Simulation summary

| crystal | space group | case | functional | remark | result | measured |
|---|---|---|---|---|---|---|
| CuBSSe | Cc | - | PBE0 | - | calculated smallest direct gap 3.062 eV | - |
| tetragonal CdLaZnIn2 | #119 | - | PET-MAD-S 1.6 (machine-learned potential) | - | elastic constant C44 12.98 GPa; Poisson's ratio (Hill average) 0.363; longitudinal speed of sound in a polycrystal 3.549 km/s; transverse speed of sound in a polycrystal 1.643 km/s; elastic Debye temperature 190.6 K | - |
| Re4S4Te3Se | R3m | -0.5% biaxial strain in the (0001) plane | PET-OMat-S (machine-learned potential) | without LO-TO splitting | highest zone-center phonon frequency 439 cm⁻¹ | - |
| LaGdLu$_{2}$Co$_{4}$Si$_{4}$ | Imm2 | - | PBEsol+SOC | - | density of states within about 0.4 eV of the Fermi level 0.819 states/eV per atom; largest spin moment on one atom 6.789 μB; largest orbital moment on one atom, in size 0.038 μB; energy of mixing from LaLuCo2Si2 and GdLuCo2Si2 in the Imma structure 6.569 meV/atom | - |
| BTe | R$\bar{3}$m | - | rev-vdW-DF2 | - | lowest optical phonon at the zone centre (negative if imaginary) 91.89 cm⁻¹; mean lattice thermal conductivity at 300 K 44.80 W/(m K); lattice thermal conductivity across the c axis at 300 K 65.72 W/(m K); lattice thermal conductivity along the c axis at 300 K 2.970 W/(m K); mean lattice thermal conductivity at 300 K with a single isotope of each element 70.87 W/(m K) | - |
| Na$_{3}$La$_{3}$S$_{3}$Te$_{2}$Se | Cm | - | hybrid DFT (HSE06) | - | volume 29.0 Å³ per atom | - |
| MgLuNO | Pmma | - | r2SCAN+D3(BJ)-ATM | - | mean electron effective mass 0.31 electron masses | - |
| barium trisulfide (BaS$_{3}$) | P$\bar{4}$2$_{1}$m | under biaxial strain of +1.5% in the (001) plane | hybrid DFT (HSE06) | - | calculated band gap 2.49 eV | BaS3 (P-421m): band gap 2.51 eV (nanostructure, diffuse reflectance) |
| PbZn$_{3}$S$_{4}$ | P$\bar{4}$3m | - | TM | - | calculated smallest direct gap 1.820 eV | - |
| ZrIrAgAl | F-43m | - | DFT (LDA) | - | formation energy -0.55 eV per atom | - |
| AgAlSiSe$_{4}$ | I$\bar{4}$ | +1% [001] uniaxial strain | DFT (PBEsol) | without LO-TO splitting | highest zone-center phonon frequency 415 cm⁻¹ | - |
| TiNbGe$_{2}$As$_{2}$ | P4mm | - | SevenNet-0 (machine-learned potential) | - | bulk modulus 125 GPa | - |
| AgCuInGaTe$_{4}$ | I$\bar{4}$ | - | PET-OMAD-S (machine-learned potential) | - | formation energy -0.21 eV per atom | - |
| Al$_{6}$P$_{5}$As | C222 | - | LAK | doubtful: it includes the strain energy of another functional's geometry | formation energy -0.73 eV per atom | - |
| LiScC | F$\bar{4}$3m | under uniaxial strain of +2% in the [111] direction, other dimensions fixed | hybrid DFT (HSE06) | - | calculated smallest direct gap 1.693 eV | - |
| TiIr | P4/mmm | - | DFT (PBEsol) | - | density of states within about 0.2 eV of the Fermi level 0.979 states/eV per atom; mean Fermi velocity 4.312 10⁵ m/s; energy relative to the Cmmm structure 18.63 meV/atom | - |
| PdPt$_{5}$Ag$_{2}$ | Immm | +1.6% [001] uniaxial strain | DFT (PBEsol) | without LO-TO splitting | highest zone-center phonon frequency 220 cm⁻¹ | - |
| Nb$_{5}$Al$_{3}$ | Cmmm | - | PET-MAD-S 1.6 (machine-learned potential) | - | lowest optical phonon at the zone centre (negative if imaginary) 138.9 cm⁻¹ | - |
| MnP-type PdSi | Pnma | -3% biaxial strain in the (001) plane | optB88-vdW | - | calculated band gap 0.00 eV | unstrained PdSi (B31, Pnma): band gap 0 eV (a metal, no gap) |
| Ti$_{2}$Rh$_{2}$SbAs | P$\bar{4}$m2 | - | MGGAC | - | hole mass (harmonic mean over directions) 0.613 m_e | - |
| TaNbWSi$_{6}$ | P2 | - | AM05 | - | formation energy -0.59 eV per atom | - |
| Hf4AuC2P | P-6m2 | - | DFT (LDA) | - | calculated band gap 0.00 eV | - |
| D022-Mn$_{3}$Ga | I4/mmm | -2% [001] uniaxial strain | DFT (LDA) | - | density of states within about 0.2 eV of the Fermi level 0.753 states/eV per atom; mean Fermi velocity 2.846 10⁵ m/s; spin polarisation near the Fermi level -59.50 %; largest spin moment on one atom 3.427 μB | unstrained Mn3Ga (D0_22, I4/mmm): ordered moment 3.29 μB (for Mn, 2b site, total magnitude, tilted 21 deg from c-axis, neutron diffraction) |
| La$_{3}$RuZn$_{2}$ | P4/mmm | under biaxial strain of -0.8% in the (001) plane | DFT (LDA) | - | density of states within about 0.2 eV of the Fermi level 1.103 states/eV per atom | - |
| Cs$_{2}$SeI$_{4}$ | I4/mmm | under biaxial strain of +3% in the (001) plane | DFT (PBEsol) | - | static dielectric constant 7.0 | - |
| LaNi$_{2}$P$_{2}$ | I4/mmm | - | DFT (PBEsol) | - | resistivity at 300 K 23.2 μΩ cm | resistivity 152 μΩ cm (polycrystal, 300 K, four-probe ac) |
| orthorhombic Cd4SSeTe2 | Amm2 | - | DFT (r2SCAN) | - | hole mass (harmonic mean over directions) 0.231 m_e; highest zone-centre vibration of the computed cell 241.4 cm⁻¹ | - |
| ZnCdAl$_{2}$Ga$_{2}$O$_{8}$ | C2/m | - | DFT (r2SCAN) | - | mean electron effective mass 0.29 electron masses | - |
| Fe$_{2}$Co | I4/mmm | pressurized to 16 GPa | hybrid DFT (HSE06) | - | net magnetic moment 2.54 μB per atom | - |
| Al2BP2As | I-4m2 | - | DFT (r2SCAN) | - | lattice constant a 3.654 Å; lattice constant c 16.24 Å; density 3.087 g/cm³; mean distance to the nearest neighbour 2.236 Å; shortest distance from Al to its first shell of neighbours 2.337 Å; longest distance from Al to its first shell of neighbours 2.381 Å | - |
| KInSe | Cmcm | - | DFT (r2SCAN) | without LO-TO splitting | highest zone-center phonon frequency 163 cm⁻¹ | - |
| Al$_{3}$CuNi$_{2}$ | Imma | - | DFT (r2SCAN) | - | density of states within about 0.4 eV of the Fermi level 0.374 states/eV per atom; shear modulus (Hill average) 74.98 GPa; Young's modulus (Hill average) 190.0 GPa; highest zone-centre vibration of the computed cell 389.2 cm⁻¹; energy of mixing from AlCu and AlNi in the P6/mmm structure -9.198 meV/atom; Poisson's ratio (Hill average) 0.267 | - |